Within MACE-MPA-0 (machine-learned potential), hexagonal CoCuIn (P6₃/mmc) is found to have an isotropic shear modulus μ (Hill approximation) of 36.39 GPa, an aggregate Young's modulus Y (VRH) of 99.31 GPa, an elastic modulus C11 of 182.6 GPa, an elastic modulus C12 of 136.4 GPa, an elastic modulus C13 of 56.27 GPa and an elastic modulus C33 of 238.3 GPa.
Within PET-MAD-S 1.6 (machine-learned potential), monoclinic WMoO₆ (P2₁) is found to have an isotropic shear modulus μ (Hill approximation) of 42.28 GPa, an aggregate Young's modulus Y (VRH) of 105.4 GPa, a ν_H of 0.246, a polycrystalline longitudinal sound velocity of 4.696 km/s, a v_t (polycrystal) of 2.724 km/s and a θ_D^el of 376.2 K.
tetragonal Sn₂TeSe (P4/mmm) (keeping the Pb₂TeSe lattice) was studied in rev-vdW-DF2, where its isotropic shear modulus μ (Hill approximation) equals 24.58 GPa, its aggregate Young's modulus Y (VRH) equals 59.34 GPa, its elastic modulus C11 equals 64.84 GPa, its elastic modulus C12 equals 32.47 GPa, its elastic modulus C13 equals 3.63 GPa and its elastic modulus C33 equals 94.57 GPa.
tetragonal In₄Ga₃AlN₈ (P4̄) was studied in PET-MAD-S 1.6 (machine-learned potential), where its isotropic shear modulus μ (Hill approximation) equals 79.98 GPa, its aggregate Young's modulus Y (VRH) equals 206.4 GPa, its elastic modulus C11 equals 226.8 GPa, its elastic modulus C12 equals 131.9 GPa, its elastic modulus C13 equals 134.1 GPa and its elastic modulus C33 equals 222.9 GPa.
rhombohedral NaLiSbNbS₆ (R3) was studied in MACE-MPA-0 (machine-learned potential), where its isotropic shear modulus μ (Hill approximation) equals 10.81 GPa, its aggregate Young's modulus Y (VRH) equals 28.44 GPa, its elastic modulus C11 equals 66.91 GPa, its elastic modulus C12 equals 35.63 GPa, its elastic modulus C13 equals 6.55 GPa and its elastic modulus C33 equals 31.08 GPa.
rhombohedral Sn₂CGe (R3m) was studied in SevenNet-0 (machine-learned potential) (remark: doubtful: it relaxed to a cell whose proportions differ from the given one's by over 8%), where its isotropic shear modulus μ (Hill approximation) equals 17.27 GPa, its aggregate Young's modulus Y (VRH) equals 47.76 GPa, its elastic modulus C11 equals 89.09 GPa, its elastic modulus C12 equals 47.25 GPa, its elastic modulus C13 equals 62.44 GPa and its elastic modulus C33 equals 97.43 GPa.
rutile HfO₂ was studied in DFT (PBEsol) (remark: doubtful: two programs disagree under PBEsol), where its isotropic shear modulus μ (Hill approximation) equals 106.7 GPa, its aggregate Young's modulus Y (VRH) equals 277.0 GPa, its elastic modulus C33 equals 491.6 GPa and its ν_H equals 0.298. Experimentally, HfO2 (P21/c) has a shear modulus of 109.2 GPa (powder, sonic resonance at room temperature) and a Young's modulus of 283.6 GPa (powder, sonic resonance at room temperature). Experimentally, HfO2 (phase not stated) has a Poisson's ratio of 0.2.
Within MACE-MPA-0 (machine-learned potential), EuZn2PAs (P3m1) is found to have an isotropic shear modulus μ (Hill approximation) of 32.44 GPa, an aggregate Young's modulus Y (VRH) of 82.91 GPa, an elastic modulus C11 of 118.1 GPa, an elastic modulus C12 of 38.63 GPa, an elastic modulus C13 of 37.77 GPa and an elastic modulus C33 of 97.94 GPa.
Within SevenNet-0 (machine-learned potential), rhombohedral Pb₂Pd₃Ge (R3̄m) is found to have an isotropic shear modulus μ (Hill approximation) of 13.26 GPa, an aggregate Young's modulus Y (VRH) of 37.86 GPa, an elastic modulus C11 of 104.9 GPa, an elastic modulus C12 of 68.48 GPa, an elastic modulus C13 of 74.65 GPa and an elastic modulus C33 of 160.9 GPa.
Within PET-OMAD-S (machine-learned potential), hexagonal HfWN₂ (P6̄m2) is found to have an isotropic shear modulus μ (Hill approximation) of 134.2 GPa, an aggregate Young's modulus Y (VRH) of 349.1 GPa, an elastic modulus C11 of 463.1 GPa, an elastic modulus C12 of 203.3 GPa, an elastic modulus C13 of 216.2 GPa and an elastic modulus C33 of 425.4 GPa.
tetragonal Bi₂O₂Te (I4/mmm) was studied in PET-MAD-S 1.6 (machine-learned potential), where its isotropic shear modulus μ (Hill approximation) equals 34.36 GPa, its aggregate Young's modulus Y (VRH) equals 88.97 GPa, its elastic modulus C11 equals 146.5 GPa, its elastic modulus C12 equals 60.65 GPa, its elastic modulus C13 equals 40.60 GPa and its elastic modulus C33 equals 95.17 GPa.
Within rigid-ion Morse (force field), cubic perovskite CaTiO₃ is found to have an isotropic shear modulus μ (Hill approximation) of 105.1 GPa, an aggregate Young's modulus Y (VRH) of 263.4 GPa, an elastic modulus C11 of 290.4 GPa, an elastic modulus C12 of 121.8 GPa, an elastic modulus C44 of 121.7 GPa and a ν_H of 0.253. Experiment gives CaTiO3 (Pnma) a shear modulus of 106 GPa (ultrasonic interferometry). Experiment gives CaTiO3 (perovskite, Pnma) a Poisson's ratio of 0.25.
Within PET-MAD-S 1.6 (machine-learned potential), hexagonal TaMo₂N₃ (P6₃/mmc) is found to have an isotropic shear modulus μ (Hill approximation) of 177.1 GPa, an aggregate Young's modulus Y (VRH) of 442.3 GPa and an energy relative to the ordered P6̄m2 structure of -5.110 meV/atom.
Within DFT (PBE), CdZnO2 (R3m) is found to have an isotropic shear modulus μ (Hill approximation) of 26.42 GPa, an aggregate Young's modulus Y (VRH) of 74.09 GPa, an elastic modulus C11 of 158.6 GPa, an elastic modulus C12 of 97.77 GPa, an elastic modulus C13 of 102.4 GPa and an elastic modulus C33 of 229.9 GPa.
trigonal Ag₃Cu₄Al₃ (P3m1) was studied in EAM (force field), where its isotropic shear modulus μ (Hill approximation) equals 31.19 GPa, its aggregate Young's modulus Y (VRH) equals 85.55 GPa, its elastic modulus C11 equals 163.6 GPa, its elastic modulus C12 equals 102.7 GPa, its elastic modulus C13 equals 77.81 GPa and its elastic modulus C33 equals 158.7 GPa.
hexagonal La₂LuScO₆ (P6̄m2) was studied in SevenNet-l3i5 (machine-learned potential), where its isotropic shear modulus μ (Hill approximation) equals 56.68 GPa, its aggregate Young's modulus Y (VRH) equals 148.4 GPa, its elastic modulus C11 equals 204.4 GPa, its elastic modulus C12 equals 106.8 GPa, its elastic modulus C13 equals 91.29 GPa and its elastic modulus C33 equals 184.7 GPa.
Within DFT-LDA, SiSn (P-6m2) is found to have an isotropic shear modulus μ (Hill approximation) of 42.64 GPa, an aggregate Young's modulus Y (VRH) of 105.2 GPa, an elastic modulus C11 of 131.5 GPa, an elastic modulus C12 of 38.93 GPa and an elastic modulus C13 of 24.98 GPa.
Cu2MnHfS4 (I-42m) was studied in MACE-MPA-0 (machine-learned potential) (remark: not the ground state), where its isotropic shear modulus μ (Hill approximation) equals 18.05 GPa, its aggregate Young's modulus Y (VRH) equals 49.87 GPa, its elastic modulus C11 equals 85.80 GPa, its elastic modulus C12 equals 61.76 GPa, its elastic modulus C13 equals 62.95 GPa and its elastic modulus C33 equals 85.81 GPa.
trigonal TiSiC₂ (P3m1) was studied in PET-MAD-S 1.6 (machine-learned potential), where its isotropic shear modulus μ (Hill approximation) equals 105.8 GPa, its aggregate Young's modulus Y (VRH) equals 266.1 GPa, its elastic modulus C11 equals 356.4 GPa, its elastic modulus C12 equals 104.6 GPa, its elastic modulus C13 equals 86.12 GPa and its elastic modulus C33 equals 381.0 GPa.
trigonal Cd₂ZnS₃ (P3m1) was studied in Stillinger-Weber (force field), where its isotropic shear modulus μ (Hill approximation) equals 40.08 GPa, its aggregate Young's modulus Y (VRH) equals 101.7 GPa, its elastic modulus C11 equals 133.4 GPa, its elastic modulus C12 equals 45.29 GPa, its elastic modulus C13 equals 42.70 GPa and its elastic modulus C33 equals 133.3 GPa.
trigonal InGaSb₂ (P3m1) was studied in DFT (PBE), where its isotropic shear modulus μ (Hill approximation) equals 22.40 GPa, its aggregate Young's modulus Y (VRH) equals 56.41 GPa, its elastic modulus C11 equals 70.45 GPa, its elastic modulus C12 equals 26.15 GPa, its elastic modulus C13 equals 18.21 GPa and its elastic modulus C33 equals 85.95 GPa.
rhombohedral CdZnSn₂O₆ (R3) was studied in SevenNet-l3i5 (machine-learned potential), where its isotropic shear modulus μ (Hill approximation) equals 37.04 GPa, its aggregate Young's modulus Y (VRH) equals 101.5 GPa, its elastic modulus C11 equals 244.2 GPa, its elastic modulus C12 equals 126.4 GPa, its elastic modulus C13 equals 77.05 GPa and its elastic modulus C33 equals 163.1 GPa.
Within PET-MAD-S 1.6 (machine-learned potential), rhombohedral LuIn₂GaO₆ (R3) is found to have an isotropic shear modulus μ (Hill approximation) of 70.92 GPa, an aggregate Young's modulus Y (VRH) of 187.7 GPa, an elastic modulus C11 of 307.0 GPa, an elastic modulus C12 of 160.2 GPa, an elastic modulus C13 of 113.8 GPa and an elastic modulus C33 of 235.5 GPa.
In2Ga2N3As (Pm) was studied in GFN1-xTB (tight binding), where its isotropic shear modulus μ (Hill approximation) equals 28.06 GPa, its aggregate Young's modulus Y (VRH) equals 75.00 GPa, its ν_H equals 0.337, its calculated Vickers hardness (empirical relation) equals 4.237 GPa, its polycrystalline longitudinal sound velocity equals 4.376 km/s and its v_t (polycrystal) equals 2.172 km/s.